Calculated properties

LuNaCs2Br6 [Fm-3m], lattice fixed to that of Cs2NaLuCl6 by hybrid DFT (HSE06) -> calculated band-gap energy 5.70 eV
Ag3Pt2La [P6/mmm] by r²SCAN+rVV10 -> calculated band-gap energy 0.00 eV
PbHfO4 [Cmmm], lattice fixed to that of HfSnO4 by DSH -> calculated band-gap energy 4.03 eV
Zn3CdSe4 [P-4m2] by DD-r²SCANH -> calculated band-gap energy 2.36 eV [lab value: Zn3CdSe4 (alloy, F-43m): band gap = 2.46 eV (film, 15 K, photoluminescence)]
Ga4SbPBi2 [I-4] by hybrid DFT (HSE06) -> calculated band-gap energy 0.00 eV
Cu2TeBr6 [R-3], +1.2% uniaxial strain along [1-100] by DFT (LDA) -> calculated band-gap energy 1.38 eV
ZnIr2V [P4/mmm], under biaxial strain of +2% in the (001) plane, other dimensions fixed by DFT (PBEsol) -> calculated band-gap energy 0.00 eV
PtHf3Se8 [P-3m1], under biaxial strain of -1.6% in the (0001) plane by r²SCAN+D3(BJ) -> calculated band-gap energy 0.51 eV
Ti2NbTaC2 [P3m1] by DFT (PBEsol) -> calculated band-gap energy 0.00 eV
HfSnK2Se4 [P2/m], [100]–[010] shear strain: +1.12% by r²SCAN+SOC -> calculated band-gap energy 0.22 eV
SiO2 [C2], under biaxial strain of -2.4% in the (010) plane by DFT (r2SCAN) -> calculated band-gap energy 6.49 eV [lab value: SiO2 (P3221): optical gap = 8.5 eV (the onset of absorption, not the exciton's peak, at 80 K, by optical absorption, on a single crystal)]
Be2SSe [P-4m2], uniaxial strain ∥ [110]: -0.8% by hybrid DFT (HSE06) -> calculated band-gap energy 3.37 eV